Simulation summary

[r²SCAN] lanthanum palladium oxide (La4PdO7) (C2/m, no. 12), +0.5% uniaxial strain along [001]: cell volume per atom = 15.5 Å^3/atom [experiment: unstrained La4PdO7 (C2/m): volume 15.51 Å³/atom (diffraction)]
[HSE03] intermetallic CrPt5 (Pm, no. 6), -1.2% uniaxial strain along [010]: calculated band gap = 0.00 eV
[PBEsol] PbCdSe2 (P3m1), at 6 GPa: calculated Eg (direct) = 0.993 eV
[MACE-MPA-0 (machine-learned potential)] Ag2S2SnTe2Zn (P1, no. 1): isotropic shear modulus μ (Hill approximation) = 6.88 GPa, VRH Young's modulus = 19.28 GPa, max. Γ phonon freq. (computed cell) = 294.5 cm-1, E − E(Fmm2 ordering) = 59.52 meV atom⁻¹, Poisson's ratio νH in the Hill approximation = 0.401, polycrystalline longitudinal sound velocity = 2.816 km s⁻¹
[HSE06] RuCu (Pm-3m): calculated band gap = 0.00 eV
[PET-OMat-S (machine-learned potential)] intermetallic MnIrCoAl (P4/nmm, no. 129) (remark: without LO-TO splitting): ω_max(Γ) = 354 cm-1
[LDA] Ge5Se4SnTe2 (Pmm2, no. 25) (remark: doubtful: it includes the strain energy of another functional's geometry): E_f = -0.07 eV/atom
[PBEsol] intermetallic Au5Pd (P4/mmm, no. 123): cell volume per atom = 16.6 Å^3/atom
[BEEF-vdW] francium indium copper sulfide (FrInCu2S2) (C2/m, no. 12): cell volume per atom = 32.8 Å^3/atom
[r²SCAN] gallium scandium aluminum nitride (GaScAl2N4) (I-4m2, no. 119): electron effective mass m* = 0.32 m₀
[r²SCAN] intermetallic Mn2FeNi6 (C2/m, no. 12): cell volume per atom = 11.4 Å^3/atom
[vdW-DF] Cu2GeHgS4 (Pmn21, no. 31), at 12 GPa: cell volume per atom = 19.1 Å^3/atom [experiment: Cu2GeHgS4 (I-42m) at ambient pressure: volume 19.84 Å³/atom (diffraction)]
[HSE06] Cu2GeMgS2Se2 (C2, no. 5): E_f = -0.67 eV/atom
[r²SCAN] intermetallic V4Mo3 (I4/mmm, no. 139): density of states within about 0.2 eV of the Fermi energy = 0.985 states/eV per atom
[r²SCAN] intermetallic PdPb4 (Ccce, no. 68): calculated band gap = 0.00 eV
[r²SCAN] HfLaNO2 (I212121, no. 24), at 2.5 GPa: cell volume per atom = 13.6 Å^3/atom